Calculated properties

Q: What does TPSS give for ZrMoN2 (space group R-3m) (at 20 GPa)?
A: The calculated band gap is 0.00 eV.

Q: What does WC give for CaMn4O8 (calcium manganese oxide) (space group R-3m)?
A: The calculated band gap is 0.00 eV.

Q: What does PBE0@PBE give for cassiterite (SnO2) ((001) biaxial strain, ε = +2%)?
A: The calculated band gap is 3.34 eV.
Experimentally, unstrained SnO2 (tetragonal, P42/mnm) has a band gap of 3.6 eV.

Q: What does vdW-DF-cx give for A15 V3Au?
A: The calculated band gap is 0.00 eV.
Measurements on it find a band gap of 0 eV (A15, a metal, no gap).

Q: What does RPBE give for TiGe (titanium germanide) (space group F-43m)?
A: The calculated band gap is 0.31 eV.

Task: estimate the PBE result for NaNbO3 (sodium niobium oxide) (space group Amm2) (-2% uniaxial deformation along [010]).
Answer: calculated band gap 1.93 eV
Experiment gives unstrained NaNbO3 (perovskite, Pbcm) a band gap of 3.3 eV.

Q: What does PBEsol give for Ir5Ni3Ge4 (space group Pmm2) (at 4 GPa)?
A: The calculated band gap is 0.00 eV.

Q: What does SCAN give for Ba2BiNbO6 (barium bismuth niobium oxide) (space group P4/mmm)?
A: The calculated band gap is 0.00 eV.
Experiment gives Ba2BiNbO6 (double perovskite, R-3) a band gap of 2.8 eV (film, 300 K, UV-vis-NIR absorption).

Task: estimate the LDA result for Nb2VN3 (space group P-3m1) (at 6 GPa).
Answer: calculated band gap 0.00 eV

Q: What does GLLB-SC give for Y3GaO6 (yttrium gallium oxide) (space group Cmc21) (+1% uniaxial deformation along [001])?
A: The calculated band gap is 6.66 eV.
In experiments on unstrained Y3GaO6 (Cmc21), the band gap is 5.49 eV (powder, UV-visible absorption).

Task: estimate the HSE06@PBE result for Pt5S7Se3 (space group P3m1) (-1.6% uniaxial strain along [1-100]) (remark: doubtful: the k-points may have missed a band edge, or a crossing of bands).
Answer: calculated band gap 0.48 eV

Task: estimate the LDA (VWN) result for the Ba-Al-Sn compound Ba3Al2Sn2 (space group Immm).
Answer: calculated band gap 0.00 eV

Task: estimate the PBE result for YIn3N4 (yttrium indium nitride) (space group R-3m).
Answer: calculated band gap 0.42 eV

Task: estimate the HSE06@PBE result for rock-salt LiBr.
Answer: calculated band gap 6.16 eV
As measured, it has a band gap of 7.6 eV (rock salt, mostly low-temperature values).

Task: estimate the GW (G₀W₀@PBE) result for ordered Sc0.5Al0.5N (space group C2/m) ((001) biaxial strain, ε = +3%).
Answer: calculated band gap 1.82 eV

Task: estimate the LAK result for La2ScAl3S9 (lanthanum scandium aluminum sulfide) (space group Cmmm) (under an applied pressure of 6 GPa).
Answer: calculated band gap 0.30 eV

Task: estimate the LDA result for Ti5Al2C3 MAX phase ((0001) biaxial strain, ε = -1%).
Answer: calculated band gap 0.00 eV

Q: What does LDA give for Ge2Si (space group P3m1)?
A: The calculated band gap is 0.53 eV.

Q: What does GW (G₀W₀@PBE) give for KLiSe (potassium lithium selenide) (space group P4/nmm) (+0.8% uniaxial deformation along [100])?
A: The calculated band gap is 4.24 eV.

Q: What does GLLB-SC give for WMoSe4 (space group P-6m2) (+1.6% biaxial strain in the (0001) plane)?
A: The calculated band gap is 1.19 eV.
In experiments on Mo0.5W0.5Se2 (monolayer, P63/mmc), the optical gap is 1.63 eV (monolayer, 12 K, photoluminescence).

Q: What does HSE06@PBE give for a two-dimensional (2D) nanosheet of SnGeBi4Te8 (+1.2% in-plane biaxial strain)?
A: The calculated band gap is 0.94 eV.

Q: What does r2SCANh give for CdBe4SSe4 (space group Imm2)?
A: The calculated band gap is 3.31 eV.

Task: estimate the HSE06@PBE result for SrZrO3 (strontium zirconium oxide) (space group Amm2).
Answer: calculated band gap 5.31 eV

Task: estimate the HSE06@PBE result for Na2TaNbO6 (sodium tantalum niobium oxide) (space group P4/mmm).
Answer: calculated band gap 3.59 eV

Q: What does r2SCAN give for Sn2CGe (space group P63mc) ((0001) in-plane biaxial strain of +2%, no out-of-plane cell relaxation)?
A: The calculated band gap is 0.00 eV.

Task: estimate the PBE+D3 result for Mg2ZnCdO4 (magnesium zinc cadmium oxide) (space group P-4m2) (+1% uniaxial deformation along [110]).
Answer: calculated band gap 1.45 eV

Task: estimate the HSE06@PBE result for SnSi7C8 (space group P3m1).
Answer: calculated band gap 1.77 eV

Q: What does HSE06 give for Cs2SiSe3 (space group C2/m) (applied [001]–[010] shear of +1.8%)?
A: The calculated band gap is 3.13 eV.

Task: estimate the PBEsol result for HfGe3O8 (space group Immm).
Answer: calculated band gap 1.27 eV

Q: What does PBEsol give for ordered Ge0.5Si0.5O2 (space group C2) ((001) biaxial strain, ε = +1.6%)?
A: The calculated band gap is 4.29 eV.

Task: estimate the SCAN result for the Ti-Mo-Rh-Co compound TiMoRh3Co3 (space group P4mm) ((001) in-plane biaxial strain of +1.6%, no out-of-plane cell relaxation).
Answer: calculated band gap 0.00 eV

Q: What does PBE give for LiCa2ReO6 (lithium calcium rhenium oxide) (space group Fm-3m)?
A: The calculated band gap is 1.71 eV.